Simulation summary

* iron diboride (FeB2) (space group P6/mmm, No. 191): GGA-PBEsol longitudinal sound speed in the polycrystalline material 9.094 km s⁻¹, polycrystalline transverse sound velocity 4.866 km s⁻¹, Debye temperature from elastic constants 843.8 K
* AlB2InN4 (space group P3m1, No. 156): GGA-PBEsol longitudinal sound speed in the polycrystalline material 8.157 km s⁻¹, polycrystalline transverse sound velocity 4.082 km s⁻¹, Debye temperature from elastic constants 650.6 K
* HfO4W (space group P2_13, No. 198): PET-OMat-S (machine-learned potential) longitudinal sound speed in the polycrystalline material 1.890 km s⁻¹, polycrystalline transverse sound velocity 1.532 km s⁻¹, Debye temperature from elastic constants 217.5 K
* HfNi4Cd (space group F-43m): SevenNet-l3i5 (machine-learned potential) longitudinal sound speed in the polycrystalline material 4.969 km s⁻¹, polycrystalline transverse sound velocity 2.249 km s⁻¹, Debye temperature from elastic constants 318.0 K
* L12 zirconium trialuminide (space group Pm-3m, No. 221): SevenNet-l3i5 (machine-learned potential) longitudinal sound speed in the polycrystalline material 5.786 km s⁻¹, polycrystalline transverse sound velocity 2.565 km s⁻¹, Debye temperature from elastic constants 333.1 K [measured: ZrAl3 (I4/mmm): Debye temperature 577 K (single crystal, 295 K, from elastic constants, ultrasonic velocities)]
* MgRh2S4 (space group Fd-3m, No. 227), on the lattice of MnRh2S4: PET-OMat-S (machine-learned potential) longitudinal sound speed in the polycrystalline material 5.886 km s⁻¹, polycrystalline transverse sound velocity 2.838 km s⁻¹, Debye temperature from elastic constants 362.0 K
* Cs2LiBiCl6 (space group Fm-3m), on the lattice of Cs2LiInCl6: PET-OMAD-S (machine-learned potential) longitudinal sound speed in the polycrystalline material 3.530 km s⁻¹, polycrystalline transverse sound velocity 1.915 km s⁻¹, Debye temperature from elastic constants 212.9 K
* Co4Ir2MoNb (space group Amm2, No. 38): r²SCAN longitudinal sound speed in the polycrystalline material 5.769 km s⁻¹, polycrystalline transverse sound velocity 3.225 km s⁻¹, Debye temperature from elastic constants 456.0 K
* O6PtSnSr2 (space group Fm-3m, No. 225): GGA-PBEsol longitudinal sound speed in the polycrystalline material 6.040 km s⁻¹, polycrystalline transverse sound velocity 3.338 km s⁻¹, Debye temperature from elastic constants 472.5 K
* CsYbBr3 (space group Pm-3m): GGA-PBEsol longitudinal sound speed in the polycrystalline material 2.917 km s⁻¹, polycrystalline transverse sound velocity 1.644 km s⁻¹, Debye temperature from elastic constants 166.6 K
* AlAs2In4P3 (space group Imm2, No. 44): GGA-PBEsol longitudinal sound speed in the polycrystalline material 4.755 km s⁻¹, polycrystalline transverse sound velocity 2.591 km s⁻¹, Debye temperature from elastic constants 293.1 K
* KBaHgSb (space group P-43m): PET-OMat-S+D3(BJ) (machine-learned potential) longitudinal sound speed in the polycrystalline material 2.668 km s⁻¹, polycrystalline transverse sound velocity 1.621 km s⁻¹, Debye temperature from elastic constants 162.6 K
* MgErIr4 (space group F-43m): MACE-MPA-0 (machine-learned potential) longitudinal sound speed in the polycrystalline material 4.295 km s⁻¹, polycrystalline transverse sound velocity 1.996 km s⁻¹, Debye temperature from elastic constants 259.6 K
* NbRh7 (space group Fm-3m, No. 225): GFN1-xTB (tight binding) longitudinal sound speed in the polycrystalline material 5.550 km s⁻¹, polycrystalline transverse sound velocity 3.172 km s⁻¹, Debye temperature from elastic constants 434.8 K
* AuCu4La (space group F-43m, No. 216): GGA-PBEsol longitudinal sound speed in the polycrystalline material 4.032 km s⁻¹, polycrystalline transverse sound velocity 1.871 km s⁻¹, Debye temperature from elastic constants 252.2 K
* LiNbRuSi (space group F-43m, No. 216): PET-OMat-S (machine-learned potential) longitudinal sound speed in the polycrystalline material 6.606 km s⁻¹, polycrystalline transverse sound velocity 3.692 km s⁻¹, Debye temperature from elastic constants 509.7 K